Q: What does DFT (r2SCAN) give for Al$_{4}$PtSc$_{2}$Ge$_{2}$ [No. 139]?
A: The energy of formation is -0.7 eV per atom.

Q: What does SevenNet-0 (machine-learned potential) give for CuPt$_{3}$CaB [No. 191] (remark: without LO-TO splitting)?
A: The top optical phonon is 488 cm⁻¹.

Q: What does GW (G0W0@r²SCAN) give for scandium niobate [No. 65] (-1.6% [100] uniaxial strain)?
A: The computed smallest direct gap is 3.770 eV.
In the lab, unstrained ScNbO4 (monoclinic wolframite-type, P2/c) shows a band gap of 4.8 eV (powder, UV-vis diffuse reflectance).

Task: estimate the B3LYP result for alpha-Zn3P2 [P42/nmc].
Answer: computed band gap 1.4 eV
In the lab, it shows a band gap of 1.5 eV (300 K, direct).

Q: What does r²SCAN+rVV10 give for V$_{2}$Ti$_{3}$ [No. 166]?
A: The density of states within about 0.2 eV of the Fermi level is 1.517 states/eV per atom.

Task: estimate the vdW-DF-cx result for Cu$_{2}$NiIr [No. 12] (-1% biaxial strain parallel to (100)).
Answer: density of states within about 0.2 eV of the Fermi level 0.969 states/eV per atom and mean Fermi velocity 2.888 10⁵ m/s

Q: What does SevenNet-l3i5+D3(BJ) (machine-learned potential) give for SnInTe [No. 166]?
A: The lowest optical phonon at the zone centre (negative if imaginary) is 20.86 cm⁻¹.

Task: estimate the DFT (r2SCAN) result for Ba$_{3}$SiF$_{2}$ [No. 71].
Answer: energy of formation -2.1 eV per atom

Q: What does DFT-PBEsol give for MnBa$_{2}$TeO$_{6}$ [No. 139] (remark: not the ground state)?
A: The net moment is 0.5 μB per atom.

Task: estimate the DFT-PBEsol result for Cd$_{2}$Pb$_{3}$S$_{5}$ [No. 139] (+1.5% biaxial strain parallel to (100)).
Answer: computed band gap 0.3 eV

Task: estimate the DFT (r2SCAN) result for CuTaSi [No. 194].
Answer: energy of formation -0.2 eV per atom

Task: estimate the r²SCAN+rVV10 result for Mo$_{2}$TiWTe$_{8}$ [No. 44].
Answer: volume 26 Å³ per atom